Computed values

beta-K2SO4-type dibarium silicate
functional: BEEF-vdW
calculated minimum direct band gap: 4.92 eV

lillianite (Pb3Bi2S6)
functional: vdW-DF3-opt2
lattice parameter a: 4.095 Å
unit-cell edge length b: 13.455 Å
c: 20.695 Å
experimental value: a = 4.09, b = 13.58, c = 20.51 Å (diffraction, on the paper's own axes)